DFT results

HSE06 gives GdAlO₃ perovskite a bulk modulus B of 202 GPa. In the lab, GdAlO3 (Pnma) shows a bulk modulus of 191 GPa (orthorhombic perovskite, single crystal, single-crystal XRD).
BEEF-vdW gives Zr₂InC MAX phase a bulk modulus B of 117 GPa. Experiment gives Zr2InC (P63/mmc) a bulk modulus of 127 GPa (211 MAX phase, hexagonal, powder, high-pressure XRD in DAC).